Calculated properties

Calculations on C14H12O8S4 in P-1 with rVV10 (remark: doubtful: the cell isn't fully relaxed) yield a volume of 11.0 Å³ per atom. In experiments on C14H12O8S4 (P-1), the volume is 11.43 Å³/atom (100 K, diffraction).

With r²SCAN+SOC, we obtain for rhombohedral Ge2SiC in R3m, No. 160 a volume of 16.2 Å³ per atom.